{"formula": "rhombohedral WMoO4", "sg": "R3m", "xc": "LDA", "average volume per atom [Å³/atom]": 11.1}
{"formula": "rhombohedral Pb5Se4Te", "sg": "R-3m", "case": "2 GPa", "xc": "GFN1-xTB (tight binding)", "average volume per atom [Å³/atom]": 26.2}
{"formula": "tetragonal YVO4", "sg": "I41/amd", "measured": "volume = 13.28 Å³/atom (diffraction)", "xc": "PET-OMat-S (machine-learned potential)", "average volume per atom [Å³/atom]": 13.8}
{"formula": "cubic Co2AlSi", "sg": "Fm-3m", "xc": "r²SCAN", "average volume per atom [Å³/atom]": 10.8}